First-principles data

According to HSE, TiSnO₄ (space group P4̄2₁m, no. 113) has a calculated least direct gap of 3.53 eV, a density of 5.72 g/cm³ and an energy above competing phases of 52 meV/atom.

According to HSE, Hg₃TeS₂ (space group C2, no. 5) has a calculated least direct gap of 1.38 eV.

At the HSE level, chalcopyrite AgGaSe₂ (space group I4̄2d, no. 122) shows a calculated least direct gap of 1.40 eV and a calculated band gap with spin-orbit coupling of 1.34 eV. Experimentally, it has a band gap of 1.83 eV (direct).

According to r²SCAN, BiO2 (space group C2/c) (no spin) has a calculated least direct gap of 1.73 eV. As measured, BiO2 (C2/c) has an optical gap of 2.0 eV (at an unstated temperature).

At the GGA-PBEsol level, Cu4SiP8 (space group I41/a) shows a calculated least direct gap of 1.24 eV.

At the HSE06+D3 level, ZnInAsSe (space group R3m, no. 160) shows a calculated least direct gap of 1.11 eV, a calculated band gap with spin-orbit coupling of 0.97 eV, a density of 5.56 g/cm³ and an energy above competing phases of 50 meV/atom.

At the HSE level, Cu₂CdGeSeS₃ (space group Pmn2₁, no. 31) shows a calculated least direct gap of 1.46 eV, a calculated band gap with spin-orbit coupling of 1.45 eV, a density of 4.84 g/cm³ and an energy above competing phases of 8 meV/atom.

According to HSE, Mg₃(BO₃)F₃ (space group P6₃/m, no. 176) has a calculated least direct gap of 7.66 eV.